In5AlAs6 (space group P3m1) was studied in HISS, where its calculated smallest direct gap equals 1.138 eV.
BaCaLa2Au (space group P4/mmm) was studied in mBEEF, where its formation energy equals -0.3 eV per atom.
Within r2SCAN meta-GGA, Hf2NbZn (space group P4/mmm) is found to have a density of 11.29 g/cm³, a mean distance to the nearest neighbour of 2.907 Å, a lattice constant a of 3.395 Å, a lattice constant c of 6.576 Å and a mean distance from the Zn site to its 14 nearest neighbours of 3.099 Å.
ZrMo2O8 (space group C2/c) (-1% uniaxial strain along [100]) was studied in r2SCAN meta-GGA, where its volume equals 13 Å³ per atom. Experiment gives unstrained ZrMo2O8 (C2/c) a volume of 13.00 Å³/atom (diffraction).